G0W0@r2SCAN gives La10OSe14 (No. 142) (at the r2SCAN+rVV10 geometry) a computed Eg^dir of 2.84 eV.
G0W0@r2SCAN, plus r2SCAN's shift by spin-orbit coupling predicts that LiSrBO3 (No. 14) (structure relaxed at the r²SCAN level) has a computed Eg^dir of 7.80 eV.
G0W0@HSE06 gives 1:2 ordered perovskite Ba3MgTa2O9 (structure relaxed at the r²SCAN level) a computed Eg^dir of 6.01 eV.
Measurements on Tl2Te3 (C2/c) find a band gap of 0.68 eV. r²SCAN predicts that Tl2Te3 (Cc) has a computed Eg^dir of 0.87 eV.